Computed values

According to HSE06@PBE, antipolar orthorhombic hafnium dioxide (-0.8% biaxial strain parallel to (001)) has a calculated band gap of 5.9 eV. In the lab, unstrained HfO2 (phase not stated) shows a band gap of 6.07 eV.
According to r2SCAN, an atomically thin sheet of TiSSe has a calculated band gap of 0.0 eV.
At the PBEsol level, LaPbAlTiO6 (P42/mmc, #131) (-3% biaxial strain parallel to (001)) shows a calculated band gap of 2.0 eV.
According to LAK, AlB3N2P2 (R3m, #160) has a calculated band gap of 1.4 eV.
At the PBE level, Cs2RbBiF6 (Fm-3m, #225) (at the lattice parameters of Cs2RbYF6) shows a calculated band gap of 4.8 eV.
At the optB88-vdW level, hafnium orthosilicate (HfSiO4) (C2, #5) (under an applied pressure of 4 GPa) shows a calculated band gap of 5.0 eV. Measurements on HfSiO4 (amorphous) at ambient pressure find a band gap of 6.0 eV.
According to HSE06@PBE, TaNbO5 (P1, #1) has a calculated band gap of 4.7 eV.
At the PBE+D3(BJ) level, Ag2AuBi (F-43m, #216) shows a calculated band gap of 0.0 eV.
According to HSE06@PBE, B2NAs (P-6m2, #187) has a calculated band gap of 0.6 eV.
At the PW91 level, W2Mo2SeTe7 (P3m1, #156) shows a calculated band gap of 0.5 eV.
At the HSE06 level, PbSi7 (Pm, #6) shows a calculated band gap of 0.0 eV.
At the LDA level, Hg2AsBr (R3m, #160) (at the lattice parameters of Hg2AsI) shows a calculated band gap of 0.0 eV.
At the LDA level, Zr3Si3N8 (R-3m) (on the lattice of Zr3Ge3N8) shows a calculated band gap of 1.0 eV.
At the revPBE level, potassium niobium oxide (KNbO3) (Pm-3m, #221) shows a calculated band gap of 1.5 eV.
According to r2SCAN, GaB5N5Sb (P3m1, #156) has a calculated band gap of 0.0 eV.
At the PBEsol0 level, Cd2HgS3 (P3m1, #156) (+2% biaxial strain parallel to (0001)) shows a calculated band gap of 1.8 eV.
At the HSE06@PBE level, Zn2SSe (P3m1, #156) shows a calculated band gap of 2.6 eV.
At the HSE06@PBE level, gallium sesquisulfide (Ga2S3) (Imm2, #44) (under an applied pressure of 2 GPa) shows a calculated band gap of 2.8 eV. In the lab, Ga2S3 (monoclinic, Cc) at ambient pressure shows a band gap of 3.05 eV (single crystal, 300 K, thermoreflectance).
According to WC, TaNbCo6 (P4/mmm) (+4.5% uniaxial strain along [001], other dimensions held) has a calculated band gap of 0.0 eV.
According to RPBE+D3, SnGeSe4 (P-3m1, #164) has a calculated band gap of 0.0 eV.
At the r2SCAN level, In4B4As3Sb5 (Pmm2, #25) (-1.5% axial strain in the [100] direction) shows a calculated band gap of 0.0 eV.
According to PBEsol, Pd2NiPtGe4 (Pm, #6) (biaxially strained by -2.4% in the (001) plane, cell otherwise fixed) has a calculated band gap of 0.0 eV.
According to PBEsol, RuMo5N6 (P-3m1, #164) has a calculated band gap of 0.0 eV.
According to PBEsol, ZrMoCN (P3m1, #156) (under +1.5% shear between [0001] and [11-20]) has a calculated band gap of 0.0 eV.
According to HSE06, 2H-CuAlO2 (P63/mmc) has a calculated band gap of 3.5 eV.
According to PBEsol, hafnium zirconate (HfZrO4) (P21/m, #11) (+0.8% biaxial strain parallel to (001)) has a calculated band gap of 4.2 eV.
At the PBE level, aluminium arsenide (AlAs) (-0.8% biaxial strain parallel to (110)) shows a calculated band gap of 1.4 eV. In the lab, unstrained AlAs (cubic, F-43m) shows a band gap of 2.16 eV (indirect).
According to PBE+U, Pb2SbVO6 (Amm2, #38) (+2% axial strain in the [010] direction) has a calculated band gap of 0.0 eV.
At the PBE level, SnSSe (Cm) shows a calculated band gap of 0.5 eV. Measurements on SnSSe (alloy, P-3m1) find a band gap of 1.59 eV (nanostructure, diffuse reflectance).
According to GW (G0W0@PBE), InGa4As5 (I-4, #82) has a calculated band gap of 1.0 eV. Experimentally, Ga0.8In0.2As (alloy, F-43m) has a band gap of 1.13 eV (film, 300 K, direct; epitaxial single crystal on (100) GaAs, n = 1e17-1e18 cm-3, electroreflectance).
According to PBEsol, rhombohedral lanthanum gallium oxide (R-3c, #167) (starting from the R-3c structure) has a calculated band gap of 3.3 eV. In the lab, LaGaO3 (Pnma) shows a band gap of 4.4 eV.
According to HSE06@PBE, SnGeSi2O8 (Cmm2, #35) (-1% biaxial strain parallel to (001)) has a calculated band gap of 4.6 eV.